Simulation summary

Q: What does HSE06 hybrid DFT give for defect chalcopyrite CdGa2Te4 in I-4?
A: The theoretical electronic band gap is 1.9 eV.

Task: estimate the GW (G₀W₀@r²SCAN) result for NaNbOF₄ in Cc, no. 9.
Answer: theoretical electronic band gap 7.8 eV

Q: What does r2SCAN meta-GGA give for Ba₄PtS₃ in P4/mmm, no. 123?
A: The theoretical electronic band gap is 1.6 eV.

Task: estimate the HSE06 hybrid DFT result for CaAg2Cl4 in Cmmm.
Answer: theoretical electronic band gap 2.9 eV

Q: What does HSE06 hybrid DFT give for K₂Pd₃Te₄ in R-3m, no. 166?
A: The theoretical electronic band gap is 0.8 eV.

Q: What does r2SCAN meta-GGA give for ScSiB in P-6m2, no. 187?
A: The theoretical electronic band gap is 0.0 eV.

Q: What does HSE06 hybrid DFT give for Na2(BF4)(BH4) in P1?
A: The theoretical electronic band gap is 8.0 eV.

Q: What does DFT-LDA give for Ta₃Te₂ in I4/mmm, no. 139?
A: The theoretical electronic band gap is 0.0 eV.

Task: estimate the r2SCAN meta-GGA result for SbI3 in C2/m.
Answer: theoretical electronic band gap 2.0 eV
As measured, SbI3 (R-3) has a band gap of 2.3 eV.

Q: What does r2SCAN meta-GGA give for Ti₂MoPdCd in I4mm, no. 107?
A: The theoretical electronic band gap is 0.0 eV.

Q: What does HSE06 hybrid DFT give for RbTlI₂Br₂ in I4mm, no. 107?
A: The theoretical electronic band gap is 2.9 eV.

Q: What does r²SCAN+rVV10 give for copper monoiodide in P-3m1, no. 164?
A: The theoretical electronic band gap is 2.1 eV.
In the lab, CuI (F-43m) shows a band gap of 2.95 eV.

Task: estimate the DFT (PBE) result for LiGa₂SbO₆ in R3, no. 146.
Answer: theoretical electronic band gap 2.0 eV

Q: What does HSE06 hybrid DFT give for lithium zinc orthosilicate in Pmn2₁, no. 31?
A: The theoretical electronic band gap is 5.9 eV.

Task: estimate the GW (G₀W₀@r²SCAN) result for InGeCl₃ in R3m, no. 160.
Answer: theoretical electronic band gap 2.8 eV

Task: estimate the G0W0 with spin-orbit coupling result for KBa₂NH₂ in R-3m, no. 166.
Answer: theoretical electronic band gap 2.8 eV

Q: What does HSE06 hybrid DFT give for sodium yttrium oxide in P6₃/mmc, no. 194?
A: The theoretical electronic band gap is 5.5 eV.

Q: What does r²SCAN+rVV10 give for KTlWO₄ in Pnma, no. 62?
A: The theoretical electronic band gap is 4.3 eV.

Task: estimate the DFT (PBEsol) result for Cs₃SrCl₅ in Cm, no. 8.
Answer: theoretical electronic band gap 4.4 eV

Q: What does HSE06 hybrid DFT give for RbAlS2 in C2/c?
A: The theoretical electronic band gap is 4.3 eV.

Q: What does r²SCAN+rVV10 give for sodium trichlorostannate in R3c, no. 161?
A: The theoretical electronic band gap is 3.7 eV.

Task: estimate the HSE06 hybrid DFT result for Au₂O(SeO₃)₂ in Pba2, no. 32.
Answer: theoretical electronic band gap 2.5 eV

Q: What does DD-r²SCANH with spin-orbit coupling give for barium squarate in I-4m2, no. 119?
A: The theoretical electronic band gap is 5.7 eV.

Q: What does r2SCAN meta-GGA give for LiScAs₂O₇ in C2, no. 5?
A: The theoretical electronic band gap is 4.7 eV.

Q: What does r2SCAN meta-GGA give for ThRu₃B₂ in P6/mmm, no. 191?
A: The theoretical electronic band gap is 0.0 eV.
As measured, it has a band gap of 0 eV (hP6 (CaCu5 type), a metal, no gap).

Q: What does r2SCAN meta-GGA give for L1₁-ordered PtCu?
A: The theoretical electronic band gap is 0.0 eV.

Q: What does HSE06 hybrid DFT give for Lu₂H₂OI₂ in P3m1, no. 156?
A: The theoretical electronic band gap is 3.2 eV.

Task: estimate the DD-r²SCANH result for Sc2(CN2)3 in C2/m.
Answer: theoretical electronic band gap 4.9 eV

Task: estimate the HSE06 hybrid DFT result for CaPd₂I₆ in C2/m, no. 12.
Answer: theoretical electronic band gap 0.9 eV

Task: estimate the HSE06 hybrid DFT result for NaSn₂F₅ in Ccce, no. 68.
Answer: theoretical electronic band gap 4.5 eV

Task: estimate the G0W0 with spin-orbit coupling result for Tl₂BiF₇ in Cm, no. 8.
Answer: theoretical electronic band gap 5.4 eV

Q: What does HSE06 hybrid DFT give for MgB2C2 in Pnnm?
A: The theoretical electronic band gap is 2.2 eV.